Computed values

When Cu3Ni4 (space group I4/mmm) is calculated with EAM (force field), the bulk modulus B is 166 GPa.
When Ni3AuO (space group Pm-3m) is calculated with PBEsol, the lowest ω_opt(Γ) (< 0 if imaginary) is 125.7 cm⁻¹.
Experiment gives LiTaO3 (R3c) a band gap of 4.5 eV (UV absorption edge). When LiTaO3 (space group Pm-3m) is calculated with LDA, the computed E_gap is 2.26 eV.
When U2Nb (space group I4/mmm) is calculated with HSE06, the average DOS within approximately ±0.2 eV of the Fermi level is 1.535 states/eV per atom and the mean carrier speed at the Fermi energy is 2.941 10⁵ m/s.